Computed values

r²SCAN+U run on manganese(III) oxide hydroxide [#1] finished: cell volume per atom = 9 A^3/atom; vs experimental value: MnO(OH) (Pnma): volume 8.72 Å³/atom (diffraction)
HSEsol run on wolframite-type gallium orthotantalate [#13] finished: calculated direct band gap = 5.42 eV, calculated SOC-corrected band gap = 5.21 eV, mass per unit volume = 8.40 g/cm3, energy above the lowest-energy combination of other phases = -20 meV atom⁻¹; vs experimental value: band gap 4.61 eV (powder, diffuse reflectance)
r²SCAN+rVV10 run on antimony sesquioxide [#45] finished: mass per unit volume = 5.94 g/cm3, energy above the lowest-energy combination of other phases = 22 meV atom⁻¹, cohesive energy of the solid = 4.26 eV atom⁻¹; vs experimental value: Sb2O3 (phase not stated): cohesive energy 4.0547 eV per atom (0 K); Sb2O3 (valentinite, Pccn): density 5.76 g/cm³ (printed as specific gravity)
r2SCAN meta-GGA run on FeCoKS2 [#119], spin-restricted finished: mass per unit volume = 4.31 g/cm3, cohesive energy of the solid = 3.82 eV atom⁻¹, electronic DOS g(E_F) = 0.68 per eV per atom
r2SCAN meta-GGA run on Co3Fe [#123] finished: bulk modulus = 199 GPa
r2SCAN meta-GGA run on SmBi [Fm-3m] (remark: 4f levels left out) finished: calculated E_gap = 0.0 eV
r2SCAN meta-GGA run on PtY2 [#62], spin-restricted finished: cell volume per atom = 25 A^3/atom
HSEsol run on Ba2CdAs2 [Cmc21] finished: calculated direct band gap = 1.02 eV, mass per unit volume = 5.64 g/cm3, energy above the lowest-energy combination of other phases = -75 meV atom⁻¹
the learned potential PET-MAD, at its own relaxed structure and not DFT's run on HgCaSrAs [#129] finished: equilibrium volume predicted by a machine-learned interatomic potential = 27.33 A^3/atom, formation energy ΔE_f with structures relaxed and evaluated by a machine-learned interatomic potential = -0.904 eV atom⁻¹, ΔE_MLIP vs. competing phases (all phases MLIP-relaxed) = 176 meV atom⁻¹
DFT (PBE) run on Cr3Se4 [#12] finished: cell volume per atom = 19 A^3/atom
r2SCAN meta-GGA run on ZnRh2Mg [#225] finished: cell volume per atom = 14 A^3/atom
HSE06 hybrid DFT run on sodium azide [#58] finished: heat of formation = 0.0 eV atom⁻¹; vs experimental value: NaN3 (R-3m): formation enthalpy 21.25 kJ/mol (298 K)
r2SCAN meta-GGA run on PbRh3B [#221] finished: mass per unit volume = 12.15 g/cm3, energy above the lowest-energy combination of other phases = 47 meV atom⁻¹, cohesive energy of the solid = 5.29 eV atom⁻¹, electronic DOS g(E_F) = 0.28 per eV per atom
r2SCAN meta-GGA run on BaMg2P2 [I4/mmm] finished: mass per unit volume = 3.41 g/cm3, energy above the lowest-energy combination of other phases = 31 meV atom⁻¹, cohesive energy of the solid = 3.55 eV atom⁻¹
r²SCAN+rVV10 run on VNiO3 [#2] finished: mass per unit volume = 5.46 g/cm3, energy above the lowest-energy combination of other phases = 12 meV atom⁻¹
PBEsol+DMFT at 600 K run on cesium trichlorocobaltate(II) [#194] finished: magnetic-ion contribution to the states at the poorer edge of that gap = 91 %
r²SCAN+rVV10 run on cesium cadmium tribromide [#74] finished: mass fraction released as Br in the first step = 32.9 %
r²SCAN+rVV10 run on BeHF [#12] finished: heat of formation = -1.7 eV atom⁻¹
r2SCAN meta-GGA run on Sn6Mn6Mg [#191] finished: maximum local moment m_max = 3.79 Bohr magnetons, magnetisation μ_0M = 0.00 T, absolute value of the spin polarization at E_F = 0.0 %, E(lowest non-FM order) − E(FM) = -7 meV per magnetic atom; vs experimental value: ordered moment 2.29 μB (single crystal, for Mn, 5 K, single-crystal neutron diffraction)
r2SCAN meta-GGA run on GaBe3Pd5Li [#123] finished: mass per unit volume = 8.70 g/cm3, energy above the lowest-energy combination of other phases = 3 meV atom⁻¹, cohesive energy of the solid = 4.25 eV atom⁻¹, electronic DOS g(E_F) = 0.24 per eV per atom
r2SCAN meta-GGA run on Sc2NiC2 [P4/mbm] finished: mass per unit volume = 5.08 g/cm3, energy above the lowest-energy combination of other phases = 142 meV atom⁻¹, cohesive energy of the solid = 6.00 eV atom⁻¹, electronic DOS g(E_F) = 0.45 per eV per atom
r2SCAN meta-GGA run on cubic yttrium oxide fluoride [#216] finished: cell volume per atom = 13 A^3/atom; vs experimental value: YOF (R-3m): volume 13.10 Å³/atom (diffraction)
r2SCAN meta-GGA run on BiPb2Tl [#119] finished: heat of formation = 0.0 eV atom⁻¹
DFT (PBE) run on BaRh2B2 [I4/mmm] finished: calculated E_gap = 0.0 eV
r2SCAN meta-GGA run on AcSCl [Pnma] finished: heat of formation = -2.7 eV atom⁻¹
r2SCAN meta-GGA run on ScLiCl3 [#70] finished: cell volume per atom = 21 A^3/atom
r2SCAN meta-GGA run on ZnCdTe2 [#122] finished: mass per unit volume = 5.67 g/cm3, energy above the lowest-energy combination of other phases = 4 meV atom⁻¹, cohesive energy of the solid = 2.33 eV atom⁻¹
DFT (PBE) run on cubic perovskite barium lead oxide finished: mass per unit volume = 7.92 g/cm3, energy above the lowest-energy combination of other phases = 36 meV atom⁻¹, cohesive energy of the solid = 4.48 eV atom⁻¹, electronic DOS g(E_F) = 0.21 per eV per atom; vs experimental value: density 8.3 g/cm³ (perovskite)
HSE06 hybrid DFT run on Li14Si3O13 [#15] finished: calculated direct band gap = 6.57 eV
r²SCAN+rVV10 run on VCl2·2H2O [P21] finished: mass per unit volume = 2.29 g/cm3, energy above the lowest-energy combination of other phases = 20 meV atom⁻¹, cohesive energy of the solid = 3.82 eV atom⁻¹
DFT (PBE) run on ScLuLa2O6 [#14] finished: mass per unit volume = 6.93 g/cm3, energy above the lowest-energy combination of other phases = 13 meV atom⁻¹, cohesive energy of the solid = 7.03 eV atom⁻¹
r²SCAN+U+rVV10 run on VCuBr3 [#63] finished: maximum local moment m_max = 2.54 Bohr magnetons, magnetisation μ_0M = 0.00 T, E(lowest non-FM order) − E(FM) = -74.6 meV per magnetic atom